Ru₄IrCo [P3m1, no. 156], -2.4% uniaxial deformation along [112̄0] / BEEF-vdW / total magnetic moment per atom: 0.24 μB per atom
BaMn₂NP [Cmcm, no. 63], 5 GPa / PBEsol (remark: not the ground state) / total magnetic moment per atom: 0.41 μB per atom
MnRh₂Ga₄ [P4/mmm, no. 123] / optB88-vdW / total magnetic moment per atom: 0.00 μB per atom
ordered La₂Zr₁.₅Ti₀.₅BiSb [C2, no. 5] / PBEsol / total magnetic moment per atom: 0.13 μB per atom
Ru4CoAu4 [I4/mmm], -3.6% biaxial strain in the (100) plane, other dimensions held / PBEsol / total magnetic moment per atom: 0.33 μB per atom
PuGa₂ [P6/mmm, no. 191] / PBEsol / total magnetic moment per atom: 1.84 μB per atom
LiMnAsO [Pmma, no. 51] / LDA / total magnetic moment per atom: 0.00 μB per atom
Mn2FeCo4Ni5 [Pmm2], +3% biaxial strain in the (001) plane / r2SCAN / total magnetic moment per atom: 1.66 μB per atom
MoCo2 [I41/amd], on the lattice of TaCo2 / PBEsol / total magnetic moment per atom: 0.22 μB per atom
Ag2AlFeCl6I2 [P1], spins alternating (010) planes / B1WC / total magnetic moment per atom: 0.00 μB per atom
HfVPd₁₀ [C2/m, no. 12] / BEEF-vdW / total magnetic moment per atom: 0.12 μB per atom
Ge₈H₂₄N₆NiO₄ [P1̄, no. 2] / r2SCAN+rVV10 / total magnetic moment per atom: 0.05 μB per atom
Sr₂UCoO₆ [Fm3̄m, no. 225] / PBEsol (remark: doubtful) / total magnetic moment per atom: 0.30 μB per atom
UPSe [P4/nmm, no. 129] / rMS-RPBEl / total magnetic moment per atom: 0.73 μB per atom; vs expt.: UPSe (I4/mmm): saturation moment per atom 0.3433 μB (5 K, spontaneous moment from easy-axis magnetisation)
Cr₄ZrSe₈ [P3̄m1, no. 164], +2.25% equibiaxial strain in (0001) / PBEsol+SOC / total magnetic moment per atom: 0.84 μB per atom
VCl3, sheet / r2SCAN+rVV10 / total magnetic moment per atom: 0.50 μB per atom
Ag₂CoSnS₄ [I4̄2m, no. 121] / HSE06 / total magnetic moment per atom: 0.38 μB per atom
TiFePt₂ [I4/mmm, no. 139] / r2SCAN / total magnetic moment per atom: 0.67 μB per atom
Mn₂Co₃Pt₂Ni [I4̄m2, no. 119] / HSE06 / total magnetic moment per atom: 1.85 μB per atom
Ni₁₂AlAgCu₂ [P1̄, no. 2], under biaxial strain of +3% in the (010) plane, other dimensions fixed / r2SCAN / total magnetic moment per atom: 0.44 μB per atom
Tb₂O₃ [P3̄m1, no. 164], +1% equibiaxial strain in (0001) / r2SCAN / total magnetic moment per atom: 2.40 μB per atom
Mo₂VTe₆ [C2/m, no. 12] / HSE06 / total magnetic moment per atom: 0.22 μB per atom
Ti₂NbMoSe₈ [Cm, no. 8] / HISS / total magnetic moment per atom: 0.25 μB per atom
Sr3Fe2O4Cl2 [I4/mmm] / r2SCAN+rVV10 / total magnetic moment per atom: 0.69 μB per atom
Y₂Ni₃MnGe₄ [P4̄m2, no. 115] / PBEsol+SOC / total magnetic moment per atom: 0.23 μB per atom
Ru4Co5 [I4/mmm] / HSE06 / total magnetic moment per atom: 1.48 μB per atom
Zr₂Co₂Au [Immm, no. 71] / PBEsol / total magnetic moment per atom: 0.00 μB per atom
Pt₃PdCo₄ [P4mm, no. 99] / r2SCAN / total magnetic moment per atom: 1.19 μB per atom
Ni₂Cu₃ [Immm, no. 71] / LDA / total magnetic moment per atom: 0.04 μB per atom
VSe [P63/mmc], +2% biaxial strain in the (0001) plane, other dimensions held / HSE06 (remark: not the ground state) / total magnetic moment per atom: 1.50 μB per atom
FeIr₂ [Fmmm, no. 69] / r2SCAN / total magnetic moment per atom: 0.00 μB per atom
Co2PtPd [Pmmm], on the lattice of Co2PtCu / PBEsol+SOC / total magnetic moment per atom: 1.04 μB per atom